First-principles data

Sb<sub>2</sub>AsTe<sub>2</sub> [No. 12] by r2SCAN+D3(BJ) => N(E) within ~0.4 eV of E<sub>F</sub> 0.197 states/eV per atom
LaNa<sub>2</sub>SbS<sub>4</sub> [No. 10] by r2SCAN => hole effective mass (harmonic mean over directions) 0.530 m_0, G<sub>Hill</sub> 26.47 GPa, Young's modulus (Voigt–Reuss–Hill average) 66.10 GPa, ν<sub>H</sub> 0.249, longitudinal sound velocity v<sub>l</sub> (polycrystalline) 4.606 km s⁻¹, transverse acoustic velocity v<sub>T</sub> in polycrystalline form 2.665 km s⁻¹
Tl<sub>5</sub>LaTe<sub>4</sub>(1 1 0) [No. 12], t<sub>film</sub> = 8.9 Å by PBEsol => valence band maximum below the vacuum level 4.53 eV
ZrY<sub>2</sub>O<sub>5</sub> [No. 15] by B1WC => computed largest spacing between adjacent energy levels near the Fermi level 5.783 eV, computed HOMO-LUMO gap 5.783 eV
Cu<sub>4</sub>La<sub>2</sub>MgSi<sub>3</sub> [No. 21], Al-for-Si substitution (AlSi) (5-fold site), 1-in-9 replacement by r2SCAN => unit-cell parameter a 5.938 Å, unit cell dimension b 5.949 Å, unit cell dimension c 10.16 Å, average distance from the impurity site to the 5 nearest atoms 2.518 Å, ΔV<sub>atom</sub>/V<sub>atom</sub> 0.728 %
Al5P3Sb2 [Imm2], (100) surface, 6.1 Å film by PET-OMAD-S (machine-learned potential) => surface energy γ 0.81 J m⁻²
Nb8Ge [Fmmm], (110) surface, 8.3 Å film by MS-B86bl (remark: doubtful: it includes the strain energy of another functional's geometry) => surface energy γ 2.27 J m⁻²
Ir<sub>2</sub>BaB<sub>2</sub>(1 0 1) [No. 139], t<sub>film</sub> = 3.7 Å by r2SCAN => computed electronic band gap 0.00 eV
Cu<sub>6</sub>Ni<sub>5</sub>(0 0 1) [No. 12], t<sub>film</sub> = 10.7 Å by SevenNet-0 (machine-learned potential) => surface energy γ 1.78 J m⁻²
RhIrGe<sub>4</sub>(1 1 0) [No. 141], t<sub>film</sub> = 4.2 Å by rVV10 (remark: doubtful: it includes the strain energy of another functional's geometry) => surface energy γ 0.96 J m⁻²
ZrO<sub>2</sub>, (001)-oriented slab, around 8 Å in thickness by PBEsol => unit-cell parameter a 3.658 Å, unit cell dimension b 3.658 Å, mean nearest-neighbor separation 1.997 Å, thickness between the outermost atoms 7.200 Å
Pb<sub>2</sub>SeTe(1 0 0) [No. 31], t<sub>film</sub> = 9.1 Å by TM => valence band maximum below the vacuum level 4.62 eV
Sc2Ir5B4 [Fmmm], neutral Ir vacancy (site 2 of 3), 33-atom cell by PBEsol => N(E) within ~0.4 eV of E<sub>F</sub> 0.386 states/eV per atom
CrCuGeS<sub>4</sub> [No. 12], neutral Ge-on-S antisite (GeS) (next to 1 Cr, 1 Cu and 2 Ge), 28-atom host supercell by r2SCAN+rVV10 (remark: doubtful: the moment doesn't fit the electron count, so bands are partly filled on this k-mesh) => net spin magnetic moment per cell 1.222 μ_B, largest atomic spin magnetic moment 2.871 μ_B
PdNiIn2Bi [P3m1] by SCAN+rVV10 => N(E) within ~0.4 eV of E<sub>F</sub> 0.478 states/eV per atom
GaMnTiC(10-10) [No. 186], t<sub>film</sub> = 12.8 Å by PBEsol (remark: doubtful) => largest atomic spin magnetic moment 2.372 μ_B
ReTl<sub>2</sub>Cl<sub>2</sub>Br<sub>4</sub>(0 0 1) [No. 12], t<sub>film</sub> = 5.9 Å by PBEsol (remark: not the ground state) => surface energy γ 0.05 J m⁻²
Ti3Au3Zn3Al2Ga [P-1] by PBEsol => mean atomic volume 15.3 Å^3/atom
PbZnF<sub>6</sub>(10-10) [No. 148], t<sub>film</sub> = 7.6 Å by PBEsol => electron affinity (EA) 7.80 eV
VInMg<sub>2</sub>O<sub>6</sub> [No. 146], neutral In vacancy (Vac<sub>In</sub>), 40-atom host supercell by r2SCANh (remark: doubtful) => computed largest spacing between adjacent energy levels near the Fermi level 1.635 eV, computed HOMO-LUMO gap 1.635 eV
MnSr<sub>2</sub>TeO<sub>6</sub>(1 0 0) [No. 87], t<sub>film</sub> = 8.4 Å by HISS (remark: not the ground state) => largest atomic spin magnetic moment 3.487 μ_B
Al<sub>8</sub>Mo<sub>3</sub> [No. 12], Cd-for-Al substitution (CdAl) (site 2 of 4), 1-in-24 replacement by HSE06 => N(E) within ~0.4 eV of E<sub>F</sub> 0.177 states/eV per atom
Ti4Ru6Bi2SbAs [Cm] by HSE06 => average nearest-neighbor distance around Sb (CN = 11) 2.873 Å, average nearest-neighbor distance around As (CN = 11) 2.815 Å
Au<sub>4</sub>Mo [No. 87] by r2SCAN-L => computed electronic band gap 0.00 eV
W3Mo3Pt2 [P4mm], Ti substituting for W (next to 2 Mo, 4 Pt and 6 W), 1 in 12 by r2SCAN+rVV10 => N(E) within ~0.4 eV of E<sub>F</sub> 0.795 states/eV per atom
RuGa2 [Fddd] by r2SCAN => ΔE<sub>f</sub> -0.44 eV atom⁻¹ [expt.: formation enthalpy = -123 kJ/mol, or -0.4249 eV/atom (powder, high-temperature direct synthesis calorimetry)]
Al<sub>2</sub>BaS<sub>2</sub>Se<sub>2</sub> [No. 66], neutral Se vacancy (VSe), 42-atom host supercell by HSE06 => average displacement of first-nearest-neighbor atoms away from the defect site -0.200 Å, displacement d<sub>max</sub> of the most displaced host atom 0.250 Å
LaBiO2Te [I4mm], (100) surface, 8.1 Å film by r2SCAN+D4 => surface energy γ 0.89 J m⁻²
Zn<sub>9</sub>Pt<sub>2</sub>Sc<sub>3</sub> [No. 12], neutral Zn vacancy (VZn) (8-fold site), 28-atom host supercell, chemical potentials taken from the elemental phases by PET-MAD-S 1.6 (machine-learned potential) => formation energy 0.86 eV
TiMnF<sub>6</sub> [No. 225] by r2SCAN (remark: doubtful) => hole effective mass (harmonic mean over directions) 1.520 m_0
Al<sub>4</sub>CoRhRu<sub>2</sub>(11-20) [No. 160], t<sub>film</sub> = 6.2 Å by LDA (remark: doubtful: it includes the strain energy of another functional's geometry) => surface energy γ 2.61 J m⁻²
Ga<sub>2</sub>PdHf<sub>6</sub> [No. 189], neutral Ar interstitial defect (Ar<sub>i</sub>), 27-atom host supercell by BLYP => N(E) within ~0.4 eV of E<sub>F</sub> 0.811 states/eV per atom